CaZnO₂ (#62), (001) slab, thickness t = 5.3 Å
functional: HSE06
calculated energy band gap: 4.04 eV

CoNi₅ (#65)
functional: PBEsol
remark: without LO-TO splitting
top zone-centre optical mode: 299 cm^-1

VTa₄NbC₆ (#156)
functional: LDA
electronic DOS in a window of about ±0.4 eV centered on the Fermi energy: 0.362 states/eV per atom

SrPt₂As₂ (#14), (001) slab, thickness t = 13.3 Å
functional: PET-OMAD-S (machine-learned potential)
surface energy per unit area: 0.67 J/m2

BaAgTeF (#129)
functional: DD-RSH-CAM
calculated widest band gap in the vicinity of the Fermi level: 2.990 eV
calculated energy gap between occupied and unoccupied states: 2.990 eV

MnGa₂Se₄ (#82), Al incorporated on the Mn sublattice, site fraction 1/5
functional: HSE06
calculated widest band gap in the vicinity of the Fermi level: 2.089 eV
maximum local spin moment: 4.438 μB
measured: undoped MnGa2Se4 (defective chalcopyrite, I-4): band gap = 2.67 eV (single crystal, 0 K, temperature-dependent optical absorption)

Ga3NPAs (Imm2), (010) surface, 5.5 Å film
functional: HSEsol
calculated minimum direct band gap: 0.639 eV

Pt₄NiAl₄Co (#38)
functional: PET-OMat-S (machine-learned potential)
isotropic shear modulus μ (Hill approximation): 46.70 GPa
modulus of elasticity (Hill average): 129.0 GPa
highest Γ-point phonon frequency of the simulation cell: 344.7 cm^-1
VRH Poisson's ratio: 0.381
longitudinal sound velocity v_l (polycrystalline): 4.492 km s⁻¹
aggregate shear-wave velocity V_S: 1.971 km s⁻¹

ordered PtSe₀.₂₅S₀.₇₅ (#221)
functional: r²SCAN
average volume per atom: 16.4 A^3/atom

MoP2 (Cmc21), Au substituting for Mo, 1 in 12
functional: r²SCAN
electronic DOS in a window of about ±0.4 eV centered on the Fermi energy: 0.209 states/eV per atom

MgZrRh (#129), (100) slab, thickness t = 6.5 Å
functional: LDA
electronic DOS in a window of about ±0.2 eV centered on the Fermi energy: 0.676 states/eV per atom

CoCuSn₆ (#148), (10-10) slab, thickness t = 5.3 Å
functional: PBEsol
electronic DOS in a window of about ±0.2 eV centered on the Fermi energy: 0.746 states/eV per atom

SrPt4Ge2 (P42/mnm), neutral Ge vacancy, 28-atom cell
functional: TM
electronic DOS in a window of about ±0.4 eV centered on the Fermi energy: 0.403 states/eV per atom

BaScAuTe₃ (#63), (110) slab, thickness t = 8.3 Å
functional: PBEsol
surface energy per unit area: 0.43 J/m2

Y₃NiAl₃Ge₂ (#189), (10-10) slab, thickness t = 17.9 Å
functional: optB86b-vdW
remark: doubtful: it includes the strain energy of another functional's geometry
surface energy per unit area: 1.32 J/m2

AgH₃NBr (#11)
functional: optB88-vdW
calculated widest band gap in the vicinity of the Fermi level: 2.304 eV
calculated energy gap between occupied and unoccupied states: 2.304 eV

Pt₅AlSn (#123), neutral antisite Sn on the Pt sublattice (11-fold site), 28-atom host supercell
functional: PBEsol
electronic DOS in a window of about ±0.4 eV centered on the Fermi energy: 0.266 states/eV per atom

Pd₂CuSn (#123), neutral antisite Sn on the Pd sublattice, vs. pure elements, 32 atoms/cell
functional: r2SCAN+D3(BJ)-ATM
remark: doubtful
defect formation energy: 1.96 eV

Cs₂NpBr₆ (#225), (111) slab, thickness t = 19.0 Å
functional: HISS
magnetic moment per atom: 0.33 μB per atom

Ta₂NbTe₄ (#6)
functional: PBEsol
average volume per atom: 25.0 A^3/atom

Ga₂BN₂P (#44)
functional: PBEsol
bulk modulus B: 175 GPa

Zr2Ag3PdSn2 (Pn-3m)
functional: rVV10
electronic DOS in a window of about ±0.4 eV centered on the Fermi energy: 0.529 states/eV per atom

HfSeTe (#6), nanosheet, layer count 1
functional: r2SCAN+rVV10+SOC
remark: doubtful: it includes the strain energy of another functional's geometry
heat of formation: -1.17 eV per atom

ZrTi3Co4Ge4 (Pm)
functional: PBEsol
electronic DOS in a window of about ±0.4 eV centered on the Fermi energy: 0.769 states/eV per atom
mixing energy relative to ZrCoGe and TiCoGe in the Pnma structure: 10.33 meV/atom

Y3WO7 (C2221), neutral O vacancy (site 2 of 5), 44-atom cell
functional: r²SCAN
electronic DOS in a window of about ±0.4 eV centered on the Fermi energy: 0.027 states/eV per atom

Ca₂Rh₃AlSi₄ (#115), neutral Rh-site vacancy (5-fold site), 30-atom host supercell
functional: r2SCAN+SOC
electronic DOS in a window of about ±0.4 eV centered on the Fermi energy: 0.438 states/eV per atom

HfPdZn₄ (#123)
functional: MS-PBEl
remark: doubtful: it includes the strain energy of another functional's geometry
heat of formation: -0.28 eV per atom

BaInGa₂Ge (#5), (100) slab, thickness t = 9.7 Å
functional: r²SCAN
remark: doubtful
electronic DOS in a window of about ±0.2 eV centered on the Fermi energy: 0.321 states/eV per atom

3R-CuAlO₂, Ni incorporated on the Al sublattice, site fraction 1/7
functional: r²SCAN
M_tot per cell: 1 μB
maximum local spin moment: 1.488 μB

Ca₄IrCu (#15), (001) slab, thickness t = 10.6 Å
functional: PBEsol
electronic DOS in a window of about ±0.2 eV centered on the Fermi energy: 0.666 states/eV per atom

Al₂C (#164), (11-20) slab, thickness t = 7.7 Å
functional: HSE06
electronic DOS in a window of about ±0.2 eV centered on the Fermi energy: 0.155 states/eV per atom

Cs3La3TeS5 (Cm)
functional: r²SCAN
remark: doubtful
m_e*: 0.61 m0